GGA-PBEsol run on cubic perovskite SrNbO₃, +2% uniaxial strain along [001] finished: volume = 13.1 Å³/atom; vs lab value: unstrained SrNbO3 (Pnma): volume = 13.07 Å³/atom (diffraction)
PET-OMat-S (machine-learned potential) run on RuPtPdNi (Pmmm) finished: volume = 13.9 Å³/atom
GGA-PBEsol run on SrCl2 (Pnnm) finished: volume = 32.5 Å³/atom; vs lab value: SrCl2 (Fm-3m): volume = 28.23 Å³/atom (diffraction)
r2SCAN+SOC run on Cu (Fm-3m) finished: volume = 11.4 Å³/atom; vs lab value: volume = 11.81 Å³/atom (diffraction)
GGA-PBEsol run on δ-molybdenum mononitride (#186), -1% uniaxial strain along [1-100] finished: volume = 9.8 Å³/atom; vs lab value: unstrained MoN (P63mc): volume = 10.01 Å³/atom (diffraction)
GFN1-xTB (tight binding) run on ordered InSb₀.₂As₀.₈ (#119) finished: volume = 29.4 Å³/atom
GGA-PBEsol run on Pb₃ZnSnS₅ (#107) finished: volume = 24.0 Å³/atom
rigid-ion Morse (force field) run on Ba₂TiSnO₆ (#225), at 6 GPa finished: volume = 12.9 Å³/atom
SevenNet-l3i5 (machine-learned potential) run on TaNbP2 (Pc), +1.5% biaxial strain in the (001) plane finished: volume = 16.3 Å³/atom
GGA-PBEsol run on ordered IrNiSi₀.₅Ge₁.₅ (#6), at 12 GPa finished: volume = 13.2 Å³/atom
r²SCAN run on TaZn₂ (#227) finished: volume = 14.6 Å³/atom
PET-MAD-S 1.6 (machine-learned potential) run on ordered InTe₀.₅S₀.₅ (#69), at 2 GPa finished: volume = 27.5 Å³/atom